First-principles data

When tetragonal ScPd2Ni (space group P4/mmm) (spins ferromagnetic) is calculated with DFT (LDA), the calculated band gap E_g is 0.0 eV.

When orthorhombic NbRuCoPt (space group Pmmm) (+1.5% biaxial strain in the (001) plane) is calculated with PET-OMat-S (machine-learned potential), the cell volume per atom is 15 Å^3/atom.

When Pb3Cd2Sn3S8 (space group Cm) is calculated with DFT-PBEsol, the lattice parameter a is 26.42 Å, the b is 4.054 Å, the lattice parameter c is 7.026 Å, the mass density is 6.465 g/cm^3, the mean nearest-neighbour (NN) spacing is 2.823 Å and the angle between the a and c axes of the conventional cell is 95.12 °.

When rhombohedral oxygen (space group R-3m) (at 1.5 GPa) is calculated with DFT (LDA), the total magnetic moment per atom is 1.0 μB per atom.

We ran PET-OMat-S (machine-learned potential) on B11 TiAu (space group P4/nmm) (+2% biaxial strain in the (001) plane) and found that its cell volume per atom is 17 Å^3/atom. When unstrained TiAu (Pm-3m) is measured, the volume is 17.23 Å³/atom (diffraction).

We ran DFT-HSE06 on SrPb2SnTe3S (space group Pm) (+1% uniaxial strain along [100]) and found that its longest center-to-vertex distance in the S coordination polyhedron is 3.126 Å and its average transverse strain is -0.314 %.

When monoclinic Se2S (space group P2_1) (-1.2% biaxial strain in the (001) plane) is calculated with rev-vdW-DF2 (remark: doubtful: it relaxed to a cell whose proportions differ from the given one's by over 8%), the cell volume per atom is 25 Å^3/atom.

We ran DFT-HSE06 on orthorhombic ordered Rb0.8Li0.2I (space group Immm) and found that its calculated minimum direct band gap is 4.645 eV.

We ran rVV10 on C6H5BrN2 (space group P-1) (remark: doubtful) and found that its m_e* is 5.62 m_e.

We ran DFT-PBEsol on tetragonal Ti2CoPt2CuAl2 (space group P-4m2) (+1.5% shear strain between [001] and [100]) (remark: not the ground state) and found that its mean nearest-neighbour (NN) spacing is 2.598 Å, its minimum first-shell distance around Pt is 2.602 Å and its longest center-to-vertex distance in the Pt coordination polyhedron is 2.648 Å.

We ran DFT-r2SCAN on orthorhombic Co4Al3Ge (space group Pmmm) (-2% uniaxial strain along [001]) and found that its calculated band gap E_g is 0.0 eV.

We ran DFT-HSE06 on tetragonal GdAu6Si2 (space group P4/mmm) and found that its spin polarisation of the electronic states near the Fermi level is 1.56 % and its maximum spin magnetic moment on a single atom is 7.098 Bohr magnetons.